1. Hf2 K1 La1 O6 (I-42m), neutral La on the Hf site (La_Hf), 40 atoms per supercell: LDA (remark: doubtful: the moment doesn't fit the electron count, so bands are partly filled on this k-mesh) total magnetic moment per cell 0.847 μ_B, maximum atom-resolved spin moment 0.071 μ_B
2. Cd1 Hg2 Ni1 Pb2 (R-3m), (11-20) surface, thickness t = 9.3 Å: MACE-MPA-0 (machine-learned potential) surface energy 0.36 J/m^2
3. As1 Li2 Nb1 O6 (R3), P replacing As (P_As), substitution level 1/4: PBE a-axis length 5.062 angstrom, lattice parameter c 14.18 angstrom, mean dopant–neighbour distance over the 6 closest atoms 1.747 angstrom, per-atom volume change ΔV/V0 -1.806 %
4. Se1 Te1 Zr1 (R3m): rSCAN (remark: doubtful: it includes the strain energy of another functional's geometry) E_form -1.17 eV atom⁻¹
5. Ge1 N2 Sn1 (Ima2), (0 1 0) surface, thickness t = 3.8 Å: PET-OMat-S (machine-learned potential) surface energy 0.95 J/m^2
6. Au1 Bi2, slab cut parallel to the (111) plane, around 8 Å in thickness: PBE mean density of states in a window of roughly ±0.2 eV centred on EF 0.452 states/eV per atom
7. Ge1 O4 Ti1 (P6_3mc): HSE03 theoretical electronic band gap 5.87 eV
8. copper chromium disulfide (R3m): PBE theoretical electronic band gap 0.33 eV [experimental value: CuCrS2 (R3m): band gap 0.83 eV (nanostructure, UV-vis-NIR absorption)]
9. Pb4 S3 Sn1 Te2 (Cm), neutral Pb vacancy (V_Pb) (site 1 of 4), 30 atoms per supercell: PBE0@PBE (remark: doubtful) theoretical largest gap near EF 0.926 eV
10. nickel monohydride (Fm-3m): PBE V/N 6.4 Å^3/atom
11. L21 MnCo2Sb: PBEsol average band velocity magnitude at EF 3.526 10⁵ m/s, maximum atom-resolved spin moment 3.410 μ_B
12. indium oxide bromide (Pmmn), nanosheet, 2-layer stack: rev-vdW-DF2 valence band maximum below the vacuum level 7.27 eV
13. Ge3 N8 Si3 (C2), Al replacing Si (Al_Si) (site 2 of 2), substitution level 1/6: r2SCAN+D3(BJ) (remark: doubtful: it includes the strain energy of another functional's geometry) ΔE_sub 0.92 eV
14. Si2CGe (R3m): PET-OMat-S (machine-learned potential) E_form 0.36 eV atom⁻¹
15. C6 Ge2 Si3 Sn1 (P-62m): HSE06 theoretical electronic band gap 1.93 eV
16. 2H-cadmium diiodide (P-3m1), nanosheet, 4-layer stack: LAK electron affinity (EA) 3.61 eV
17. zincblende gallium monoarsenide (F-43m), (1 1 0) surface, thickness t = 14.2 Å: LDA (remark: doubtful: it includes the strain energy of another functional's geometry) surface energy 0.79 J/m^2 [experimental value: surface energy 0.76 J/m² ((110) face, fracture surface energy)]
18. Hf3 S4 Se2, Zr replacing Hf (Zr_Hf) (next to 5 S and 1 Se) in a sheet, substitution level 1/9: revPBE electron affinity (EA) 4.95 eV
19. In6 O12 W1 (R-3): r2SCAN crystallographic density Dx 7.505 g/cm³, mean nearest-neighbour distance 2.024 angstrom, a-axis length 9.536 angstrom, lattice parameter c 8.973 angstrom, average distance d_avg from In to the 6 nearest atoms 2.199 angstrom [experimental value: a = 9.472, c = 8.939 Å (diffraction)]
20. AuAgI2 (R3m), (11-20) surface, 6.8 Å film: revPBE (remark: doubtful: the cells may differ in a second way, such as a distortion that only some of them made, so their differences needn't come from the stated change) valence band maximum below the vacuum level 5.52 eV
21. strontium disilicide, slab cut parallel to the (001) plane, ≈8 Å thick, Si → Pb substitution at the outermost Si sites: r2SCAN+D3(BJ) theoretical electronic band gap 0.00 eV
22. Nb1 Se4 W1 (Cm), nanosheet, layer count 1: r2SCAN+SOC (remark: doubtful: it includes the strain energy of another functional's geometry) E_form -0.75 eV atom⁻¹
23. trigonal antimony(III) iodide, nanosheet, 3-layer stack: LDA theoretical direct band gap 1.954 eV [experimental value: bulk SbI3 (R-3): band gap 2.2 eV]
24. VMoN2 (P-6m2), (11-20) surface, 8.5 Å film: PBE (remark: doubtful: it includes the strain energy of another functional's geometry) surface energy 2.00 J/m^2
25. stishovite (silicon(IV) oxide) (P4_2/mnm), (1 1 0) surface, thickness t = 8.9 Å: LDA theoretical electronic band gap 3.43 eV [experimental value: bulk SiO2 (P42/mnm): optical gap 8.75 eV (single crystal, 290 K, optical absorption threshold)]
26. Al1 N3 Sc2 (C2/m): LDA E_form -2.08 eV atom⁻¹
27. Al6PAs5 (P3m1), neutral As vacancy (site 1 of 5), 36-atom cell: LDA average outward displacement of the defect's nearest neighbors -0.301 angstrom, maximum atomic displacement in the host lattice 0.450 angstrom
28. half-Heusler ZrCoSb (F-43m), Si replacing Sb (Si_Sb), substitution level 1/8: PBE (remark: doubtful: it includes the strain energy of another functional's geometry) ΔE_sub 0.52 eV
29. Sn1 Ti2 (P6_3/mmc), In replacing Sn (In_Sn), 8.33% In doping: PBEsol a-axis length 4.692 angstrom, lattice parameter c 5.566 angstrom, mean dopant–neighbour distance over the 11 closest atoms 2.913 angstrom, per-atom volume change ΔV/V0 0.036 %
30. S1 Se1 Ti1 (P3m1): PBE+D3(BJ) E_form -1.27 eV atom⁻¹
31. Ge1 O4 Sn1 (Cmmm), (0 1 0) surface, thickness t = 10.0 Å: PW91 valence band maximum below the vacuum level 7.12 eV
32. niobium monophosphide (I4_1md), (1 1 0) surface, thickness t = 4.7 Å: WC theoretical electronic band gap 0.00 eV [experimental value: bulk NbP (non-centrosymmetric tetragonal, I41md): band gap 0 eV (metallic, no gap)]